{"compound": "PdNb₂Te₄Se₂", "space_group": "Cm, #8", "method": "r2SCAN+rVV10", "mean distance from Se to its 3 nearest neighbours [Å]": 2.622, "mean distance from Te to its 3 nearest neighbours [Å]": 2.784}
{"compound": "SnGe₆S₃Te₄", "space_group": "Cm, #8", "system": "neutral Ge vacancy defect (3-fold site), 28-atom cell", "method": "r²SCAN", "computed widest gap near the Fermi level [eV]": 0.361, "computed gap between filled and empty levels [eV]": 0.000}
{"compound": "Ca2AgZn2P3", "space_group": "P63/mmc", "system": "neutral Ag vacancy, 48-atom cell, from the pure elements", "method": "r²SCAN", "formation energy [eV]": 0.01}
{"compound": "SrMgHfPt2", "space_group": "I-4m2", "method": "r2SCAN+SOC", "remark": "doubtful: it includes the strain energy of another functional's geometry", "formation energy [eV/atom]": -0.87}
{"compound": "MoCo₂Al", "space_group": "P4/mmm, #123", "system": "(110) surface, 7.6 Å film", "method": "HISS", "remark": "doubtful: it includes the strain energy of another functional's geometry", "surface energy [J/m2]": 3.14}
{"compound": "CsRb₃RhO₄", "space_group": "Cm, #8", "method": "HSE", "density [g/cm³]": 4.539, "mean distance to the nearest neighbour [Å]": 2.332, "lattice constant a [Å]": 9.789, "lattice constant b [Å]": 6.569, "lattice constant c [Å]": 6.624, "β of the conventional cell [°]": 107.2}
{"compound": "Cd3S2Te", "space_group": "Imm2", "system": "(100) surface, 4.3 Å film", "method": "GGA-PBEsol", "computed smallest direct gap [eV]": 2.101}
{"compound": "Mg₄ZnSTe₃Se", "space_group": "P1, #1", "method": "SevenNet-l3i5 (machine-learned potential)", "shear modulus (Hill average) [GPa]": 15.80, "Young's modulus (Hill average) [GPa]": 41.64, "highest zone-centre vibration of the computed cell [cm⁻¹]": 293.6, "energy of mixing from Mg4ZnSSe4 and Mg4ZnSTe4 in the P1 structure [meV/atom]": 11.23, "Poisson's ratio (Hill average)": 0.318, "longitudinal speed of sound in a polycrystal [km/s]": 4.008}
{"compound": "In₃GaSe₃S", "space_group": "Cm, #8", "method": "PBEsol+D3", "computed band gap [eV]": 0.31}
{"compound": "ZnGeO₃", "space_group": "Pnma, #62", "system": "(100) surface, 10.1 Å film", "method": "r²SCAN", "electron affinity [eV]": 4.73}
{"compound": "Cd5HgSe6", "space_group": "Cm", "system": "As substituting for Se (site 4 of 6), 1 in 18", "method": "r²SCAN", "computed widest gap near the Fermi level [eV]": 0.507, "computed gap between filled and empty levels [eV]": 0.000}
{"compound": "Ag10Te4SeS", "space_group": "C2", "method": "GGA-PBEsol", "volume [Å³/atom]": 24.2}
{"compound": "Rb₆TeSF₂", "space_group": "Fm3̄m, #225", "method": "GGA-PBEsol", "formation energy [eV/atom]": -1.65}
{"compound": "FeSi2", "space_group": "P4/mmm", "system": "Zr substituting for Fe, 1 in 8", "method": "AM05", "remark": "doubtful: it includes the strain energy of another functional's geometry", "substitution energy [eV]": 3.52}
{"compound": "SbAlTe₃", "space_group": "P2₁/m, #11", "system": "(010) surface, 4.0 Å film", "method": "HSE12s", "computed band gap [eV]": 2.25}
{"compound": "Ho₂CP₂O₂", "space_group": "C2/m, #12", "method": "SevenNet-l3i5 (machine-learned potential)", "volume [Å³/atom]": 18.3}
{"compound": "Nb₂VIr₅", "space_group": "Amm2, #38", "method": "LDA", "remark": "doubtful: it includes the strain energy of another functional's geometry", "energy of mixing from V3Ir5 and Nb3Ir5 in the Amm2 structure [meV/atom]": -18.26}
{"compound": "GaAl₂AsSb₂", "space_group": "Cm, #8", "method": "PBEsol+D3(BJ)", "computed widest gap near the Fermi level [eV]": 0.756, "computed gap between filled and empty levels [eV]": 0.756}
{"compound": "half-Heusler TiPdGe", "system": "neutral Ti-on-Ge antisite defect, 24-atom cell, from the pure elements", "method": "r²SCAN", "formation energy [eV]": 2.93}
{"compound": "Co2Pt", "system": "(110) film, about 7 Å thick ({100} on the underlying cubic axes), with Rh for the outermost Co", "method": "LDA", "magnetic moment [μB/atom]": 0.79}
{"compound": "alpha-V₂O₅", "system": "(100) surface, 5.3 Å film", "method": "LDA", "electron affinity [eV]": 6.12, "observed": "V2O5 (Pmmn): electron affinity 6.46 eV"}
{"compound": "LaAgSb2", "space_group": "P4/nmm", "method": "r²SCAN", "volume [Å³/atom]": 26.8}
{"compound": "Cr₃C₂", "space_group": "R3̄c, #167", "method": "GGA-PBEsol", "volume [Å³/atom]": 9.2, "observed": "Cr3C2 (Pnma): volume 8.98 Å³/atom (diffraction)"}
{"compound": "La₂AgCu₃As₄", "space_group": "P4̄m2, #115", "method": "SOGGA", "density of states within about 0.4 eV of the Fermi level [states/eV per atom]": 0.227}
{"compound": "Sn₃Ge₇Si₂", "space_group": "C2, #5", "system": "neutral Ge-on-Si antisite defect, 36-atom cell", "method": "optB88-vdW", "density of states within about 0.4 eV of the Fermi level [states/eV per atom]": 0.070}
{"compound": "Fe₇Ga₃", "space_group": "C2/m, #12", "system": "(100) surface, 12.7 Å film", "method": "PET-OMat-S (machine-learned potential)", "surface energy [J/m2]": 1.71}
{"compound": "CaLaRu₂Sn₂", "space_group": "P4mm, #99", "method": "SCAN", "density of states within about 0.4 eV of the Fermi level [states/eV per atom]": 0.525}
{"compound": "HfTaAu", "space_group": "P4/nmm, #129", "system": "(100) surface, 5.1 Å film", "method": "optB88-vdW", "remark": "doubtful: it includes the strain energy of another functional's geometry", "surface energy [J/m2]": 2.26}
{"compound": "Ga₃AlP₂Sb₂", "space_group": "C2, #5", "system": "neutral Ga-on-Sb antisite defect, 32-atom cell", "method": "LDA", "remark": "doubtful", "net spin moment of the cell [μB]": 0.005}
{"compound": "ZnInGe", "space_group": "P-1", "method": "r²SCAN", "remark": "doubtful: it relaxed to a cell whose proportions differ from the given one's by over 8%", "volume [Å³/atom]": 20.1}
{"compound": "stannite CuZn₂InS₄", "space_group": "I4̄2m, #121", "method": "PET-OMat-S (machine-learned potential)", "bulk modulus [GPa]": 67}
{"compound": "AgBSe2", "space_group": "P-1", "system": "sheet, 1 layer", "method": "rVV10", "ionization potential [eV]": 5.68}